DFT results

Formula; Symmetry; Case; Theory; Remark; Result; expt.
VWO5; P4/n; -; r²SCAN+U+rVV10; -; "largest atomic moment 0.69 μB; magnetisation 0.00 T; lead of parallel spins over the best other order -4.7 meV per magnetic atom"; -
cubic Pt₁₅Rh₄Ti₁₃N₆; Pm3̄m; -; DFT-PBEsol; -; "shear modulus 117 GPa; Young's modulus 306 GPa"; -
Na2MgSn; P63/mmc; -; DFT-r2SCAN; -; volume 27.6 Å³/atom; volume 27.85 Å³/atom (293 K, diffraction)
Hf3Ti3BTe2; P-62m; -; DFT-r2SCAN; the magnetic order is undecided; magnetic moment 0.09 μB/atom; -
NaWO3; R-3c; -; DFT-r2SCAN; -; formation energy -2.29 eV/atom; -
ScGaS3; Cmc21; -; derived from HSE06, and from the study of doping limits (r²SCAN+rVV10, against HSE06's band edges); -; span between the two doping limits 2.37 eV; -
tetragonal SnPO₄F; P4/n; ion: H, by: interstitial, directions: 3; a search for hops corrected in HSE06 (with a learned potential, which alone relaxed some or all structures); -; migration barrier for interstitial H in all three directions, by HSE06 0.59 eV; -
orthorhombic RuNbSi₂; Pnma; -; DFT (LDA); -; volume 13.9 Å³/atom; -
Ba7Hf6Nb2O24; R-3m; -; DFT-HSE06; -; formation energy -3.33 eV/atom; -
cubic AlPtNb; F4̄3m; -; DFT-r2SCAN; -; volume 18.4 Å³/atom; -
monoclinic Au₂Ag; P2/m; spin-paired calculation; DFT-r2SCAN; -; formation energy -0.06 eV/atom; -
CsSc3Ta2W2O16; P2/c; (100) surface; DFT-r2SCAN; -; "semilocal ionisation energy 3.43 eV; semilocal electron affinity -0.41 eV"; -
tetragonal ThBe₄O₆; I4̄2m; -; DFT-r2SCAN; -; volume 9.1 Å³/atom; -
trigonal Co₂Zr₄As₅; P3̄m1; -; DFT-r2SCAN; -; bulk modulus 130 GPa; -
NaSnOF3; Pnma; -; DFT-r2SCAN; -; "hole self-trapping energy 1.61 eV; depth of the self-trapped hole's level 3.51 eV"; -
cubic Re₂₅Mg₄; I4̄3m; -; DFT-r2SCAN; -; magnetic moment 0.00 μB/atom; -